At the BLYP level, Ni12LaB6 (Cmc21) shows a spin moment at the Ni site of 0.00 Bohr magnetons.

Experimentally, Fe2ZnO4 (Fd-3m) has a highest zone-centre phonon of 647 cm⁻¹ (spinel, 300 K, Raman spectroscopy). According to RPBE, franklinite (Fe2ZnO4) (remark: without LO-TO splitting) has a top zone-centre optical mode of 578 1/cm.

According to optB86b-vdW, C14 Cr2Ti has a magnetization M of 0.00 μ_B/atom.

In the lab, NdB6 (Pm-3m) shows a = 4.12 Å (CaB6 type (D2_1)). According to MS2, NdB6 (Pm-3m) has a cell length a of 4.110 Å.

When CrCl3 (R-3) is measured, the saturation moment per atom is 0.72 μB (in a saturating field, magnetometry). According to B3LYP, monoclinic CrCl3 (remark: it relaxed far from the starting structure) has a magnetization M of 0.75 μ_B/atom.

When BaNd2ZnO5 (I4/mcm) is measured, the static permittivity is 22.6 (ceramic, at 8.9 GHz). At the r²SCAN level, BaNd2ZnO5 (I4/mcm) shows an εs of 24.7.

When MnSi (P213) is measured, the volume is 11.82 Å³/atom (diffraction). At the rev-vdW-DF2 level, FeSi-type MnSi shows an atomic volume of 11.4 A^3/atom.

At the GGA-PBE level, AlNbNi2 (Fm-3m) shows a ΔHf of -0.44 eV atom⁻¹.

Experimentally, Ga3Rh (P42/mnm) has a = 6.481, c = 6.527 Å (powder XRD). At the vdW-DF-cx level, Ga3Rh (P42/mnm) shows a cell length a of 6.484 Å and a lattice parameter c of 6.579 Å.

Measurements on Ge3N4 (Fd-3m) find a = 8.213 Å (γ, spinel). According to RPBE, cubic spinel Ge3N4 has a cell length a of 8.367 Å.

At the PBEsol, harmonic, on the crystal relaxed again in that level, alpha-IrLi2O3 (remark: relaxed again into space group P-1) shows a top Γ-point phonon frequency ν_max with the long-range dipole-dipole (LO-TO) correction of 685 1/cm.

In the lab, B6O (R-3m) shows a volume of 7.34 Å³/atom (diffraction). According to MS2, B6O (R-3m) has an atomic volume of 7.3 A^3/atom.

When CeNiC2 (Amm2) is measured, the ordered moment is 0.25 μB (orthorhombic CeNiC2 type, for Ce, neutron diffraction). At the vdW-DF2 level, CeNiC2 (Amm2) shows a spin moment at the Ce site of 0.91 Bohr magnetons.

According to vdW-DF-cx, Sc3CrO6 (R-3) (remark: without LO-TO splitting) has a top zone-centre optical mode of 680 1/cm.

According to HSE, Cu2Y (Imma) has an elastic tensor component C33 of 117 GPa, an elastic tensor component C44 of 17.2 GPa and an elastic tensor component C66 of 4.6 GPa.

At the revPBE level, Nb2Mn4O9 (P-3c1) (remark: of the electrons alone, at long wavelengths) shows a RI of 2.63 and an optical anisotropy Δn of 0.144.